Experiment gives HfIr3 (Pm-3m) at ambient pressure a volume of 15.23 Å³/atom (diffraction). We ran PBEsol on HfIr3 (space group No. 221) (at p = 2 GPa) and found that its volume is 15.0 Å³/atom.
When MgP2O6 (space group No. 162) is calculated with HSE06, the formation energy is -2.31 eV/atom.